RuIr (space group P-6m2, No. 187) was studied in PET-OMAD-S (machine-learned potential), where its C44 equals 164.0 GPa, its Poisson's ratio (Hill) equals 0.266, its isotropic aggregate VP equals 5.865 km s⁻¹, its speed of sound (shear waves, polycrystal) equals 3.313 km s⁻¹ and its ΘD (elastic) equals 458.9 K. MgHgZnTe3 (space group P3m1) was studied in HSE06@PBE, where its calculated band gap equals 1.25 eV. Ge2SiC (space group P-4m2, No. 115) ((001) in-plane biaxial strain of +1.5%) was studied in DFT-PBEsol, where its speed of sound (shear waves, polycrystal) equals 3.976 km s⁻¹ and its ΘD (elastic) equals 513.0 K. Within DFT-PBEsol, TaMo2Pt (space group P42/mmc, No. 131) is found to have a min. optical phonon freq. at Γ (imag. as negative) of 38.87 cm-1. Ga2AlSb3 (space group I-4m2, No. 119) was studied in PET-OMAD-S (machine-learned potential), where its volume per atom equals 28.7 Å^3/atom. Within PET-OMAD-S (machine-learned potential), CdZnSe2 (space group R3m) is found to have a formation energy of -0.60 eV atom⁻¹. Within DFT-PBEsol, ordered Zn0.75Cd0.25O (space group Pm-3m, No. 221) (remark: doubtful) is found to have a density of electronic states g(E) within roughly 0.4 eV on either side of the Fermi level of 0.032 states/eV per atom. Within DFT-PBEsol, NaNCO (space group R3m, No. 160) is found to have a C11 of 35.15 GPa, a C12 of 13.12 GPa, a C13 of 20.41 GPa, a C33 of 90.89 GPa and a C44 of 0.51 GPa. Within DFT-r2SCAN, LuVSe4 (space group I41/amd, No. 141) is found to have a direction-averaged hole mass mh (harmonic mean) of 0.899 m0. Measurements on unstrained BP (zincblende, F-43m) find an electron mass of 0.67 m_e (300 K). zinc blende BP (space group F-43m, No. 216) ((001)-plane biaxial strain: +2.4%, cell clamped out of plane) was studied in DFT-PBEsol, where its effective mass of electrons equals 0.32 m0. Experiment gives Li2O (Fm-3m) a band gap of 8.0 eV. Li2O (space group Fm-3m) was studied in DFT-PBEsol, where its calculated band gap equals 4.89 eV. Within DFT-PBEsol, IrCu (space group P-6m2, No. 187) is found to have a volume per atom of 13.0 Å^3/atom. Within DFT-r2SCAN, PtAg3 (space group Pmmm, No. 47) is found to have a density of electronic states g(E) within roughly 0.2 eV on either side of the Fermi level of 0.309 states/eV per atom, an average electron speed at the Fermi level of 8.586 10⁵ m/s, an orientationally averaged unscreened plasma frequency of 6.556 eV and a (ρλ)_avg over directions of 11.22 10⁻¹⁶ Ω m². NbRh3 (space group Pm-3m, No. 221) was studied in DFT-PBEsol, where its density of electronic states g(E) within roughly 0.2 eV on either side of the Fermi level equals 0.550 states/eV per atom, its average electron speed at the Fermi level equals 5.360 10⁵ m/s, its shear modulus (VRH average) equals 165.5 GPa, its aggregate Young's modulus Y (VRH) equals 415.7 GPa, its C11 equals 447.1 GPa and its C12 equals 202.6 GPa. Within rev-vdW-DF2, In2SeS (space group R3m) is found to have a C13 of 12.42 GPa, a C33 of 33.55 GPa, a C44 of 10.35 GPa and a Poisson's ratio (Hill) of 0.261. Within DFT-r2SCAN, NbTa2CN2 (space group P-6m2) is found to have an electrical resistivity at 300 K of 23.7 uOhm cm. In the lab, Ag2O (Pn-3m) shows a volume of 17.98 Å³/atom (diffraction). cubic Ag2O (space group Pn-3m, No. 224) was studied in DFT-r2SCAN, where its volume per atom equals 17.9 Å^3/atom. Within DFT-PBEsol, HfZr2CN2 (space group P-3m1, No. 164) (lattice fixed to that of HfNb2CN2) is found to have a ρλ along the c-axis of 9.116 10⁻¹⁶ Ω m². In the lab, Be2C (Fm-3m) shows a volume of 6.77 Å³/atom (diffraction). Within rSCAN, antifluorite Be2C is found to have a volume per atom of 6.7 Å^3/atom. In the lab, unstrained ZnTe (F-43m) shows an electron mass of 0.13 m_e. cubic ZnTe (uniaxial ε_[111] = +3%, ε⊥ = 0) was studied in DFT-PBE, where its effective mass of electrons equals 0.08 m0. Experimentally, TiAl (phase not stated) has a resistivity of 48.5 μΩ cm (fused sample). Within DFT-PBEsol, γ-TiAl (space group P4/mmm) is found to have a min. optical phonon freq. at Γ (imag. as negative) of 270.4 cm-1, a phonon contribution to the basal-plane electrical resistivity at 300 K of 16.74 uOhm cm, a phonon-limited resistivity along the c axis at 300 K of 31.46 uOhm cm, an electron-phonon coupling constant λ of 0.439 and an electron mean free path λ (300 K) of 5.095 nm. CaCN2 (space group R-3m, No. 166) (under an applied pressure of 8 GPa) was studied in DFT-PBE, where its effective mass of electrons equals 0.77 m0. Li2CuSb (space group F-43m, No. 216) (+2% [111] uniaxial strain) was studied in DFT-PBEsol, where its cell parameter a equals 6.288 Å, its mass density equals 5.323 g/cm³, its average distance from each atom to its closest neighbor equals 2.707 Å, its minimum distance from Cu to its nearest neighbors equals 2.706 Å, its largest Cu–ligand distance in the first coordination shell equals 2.774 Å and its mean transverse strain ε_trans equals -0.188 %. Within DFT-PBEsol, CaZn2P2 (space group P-3m1) (remark: without LO-TO splitting) is found to have a highest phonon wavenumber at q = 0 (without LO–TO splitting) of 298 cm-1. Within DFT-PBE, TiGe (space group P63/mmc, No. 194) is found to have a density of electronic states g(E) within roughly 0.2 eV on either side of the Fermi level of 0.297 states/eV per atom. Within DFT-PBE, CuGeP2 (space group I-42d) (remark: doubtful: it includes the strain energy of another functional's geometry) is found to have a formation energy of -0.04 eV atom⁻¹. VTiSi4 (space group F222) (on the lattice of HfTiSi4) was studied in DFT-PBEsol, where its electron-phonon coupling constant λ equals 0.229 and its electron mean free path λ (300 K) equals 10.97 nm. rock-salt ZrC (space group Fm-3m) (+3% biaxial strain in the (001) plane) was studied in PET-OMAD-S (machine-learned potential), where its min. optical phonon freq. at Γ (imag. as negative) equals 322.3 cm-1. Within SevenNet-0 (machine-learned potential), HfVGe2 (space group P4/mmm, No. 123) (remark: not the ground state) is found to have a formation energy of -0.18 eV atom⁻¹. Experimentally, unstrained LiTiS2 (P-3m1) has a volume of 16.03 Å³/atom (diffraction). Within DFT-r2SCAN, O1-LiTiS2 ((11-20) in-plane biaxial strain of +1.6%) is found to have a volume per atom of 16.3 Å^3/atom. In experiments on GaAs (zincblende, F-43m) at ambient pressure, the band gap is 1.4 eV. zinc blende GaAs (space group F-43m, No. 216) (under an applied pressure of 4 GPa) was studied in PBE0@PBE, where its calculated band gap equals 2.40 eV. Within DFT-PBEsol, L21 ScPd2Ga is found to have a density of electronic states g(E) within roughly 0.2 eV on either side of the Fermi level of 0.485 states/eV per atom and an average electron speed at the Fermi level of 6.259 10⁵ m/s.